1. ScPt2Hg in P4/mmm: LAK reflectivity R(λ = 589 nm) 54.03 %, refractive index at a wavelength of 589 nm 3.601, k at 589 nm 3.188, refractive index at a wavelength of 193 nm 1.069, k at 193 nm 1.774
2. Mn4FeRu3Ni4Ga4 in P-43m, +1.5% uniaxial strain along [111]: CHGNet 0.3.0 (machine-learned potential) average volume per atom 12.7 Å3/atom
3. Rb2Cd2AsBi in P4mm: LDA calculated Eg 0.00 eV
4. Ta2MoWS8 in Pmm2: rVV10 ΔEf -1.03 eV per atom
5. Pb3O4 in Pbam, +1% uniaxial strain along [100]: HSE06 calculated Eg 2.08 eV; vs observed: unstrained Pb3O4 (P42/mbc): band gap = 2.1 eV (diffuse reflectance spectroscopy)
6. C12H10P2Te2 in P1, at 2 GPa: LDA me* 2.20 m_e
7. Sc7Ni2Te2 in Imm2: PBEsol electronic DOS in a window of about ±0.4 eV centered on the Fermi energy 0.942 states/eV per atom
8. W3ZrS6Te2 in Imm2, -1% uniaxial strain along [001]: r2SCAN+rVV10 electronic DOS in a window of about ±0.4 eV centered on the Fermi energy 0.380 states/eV per atom
9. TiWMn4 in F-43m: PBEsol ΔEf -0.20 eV per atom
10. Hf2Nb2WC5 in R3m, R3m order with 30% unlike pairs: PET-OMAD-S (machine-learned potential) average volume per atom 11.3 Å3/atom
11. HfCrRuAl in F-43m: SevenNet-0 (machine-learned potential) average volume per atom 15.1 Å3/atom
12. ordered AlP0.25As0.75 in Amm2: HSE06@PBE calculated Eg 1.96 eV
13. V2Ni3Pd3 in Fmmm: PBEsol ΔEf -0.16 eV per atom
14. AuZnGa2 in Cmcm: HISS average volume per atom 17.4 Å3/atom
15. AgBaCoH6 in F-43m: PBEsol me* 0.96 m_e
16. Pb4Fe3O8F in P4/mmm, at 3 GPa: HSE06 maximum local spin moment 4.274 μB
17. Fe2P-type Pd2Si, -2% biaxial strain in the (10-10) plane: PBEsol average volume per atom 13.7 Å3/atom; vs observed: unstrained Pd2Si (P-62m): volume = 13.94 Å³/atom (diffraction)
18. chalcopyrite CuBSe2 in I-42d: AM05 directionally averaged hole effective mass (harmonic mean) 0.366 m_e
19. PdHgIn4 in P4/mmm: PET-OMat-S (machine-learned potential) elastic stiffness constant C44 13.57 GPa, ν_VRH 0.362, vL (polycrystal) 2.722 km s⁻¹, polycrystalline shear wave velocity 1.265 km s⁻¹, Debye temperature (elastic) 143.4 K
20. La2Y2O4I3Br in I4mm: GW (G₀W₀@HSE06) calculated lowest direct bandgap 5.674 eV
21. Mg2Zn2S2TeSe in Pm: PET-OMat-S (machine-learned potential) (remark: without LO-TO splitting) highest Γ-point phonon frequency 350 cm⁻¹
22. Mo2Ti2S3Te5 in P3m1: r2SCAN electronic DOS in a window of about ±0.4 eV centered on the Fermi energy 0.374 states/eV per atom
23. Pt2AgNiSi4 in Pm, +3% biaxial strain in the (001) plane: r2SCAN longest center-to-vertex distance in the Ni coordination polyhedron 3.033 Å, strain component in the direction normal to (001) -2.914 %
24. AuO2F in C222_1: r2SCAN+D3(BJ) calculated lowest direct bandgap 1.373 eV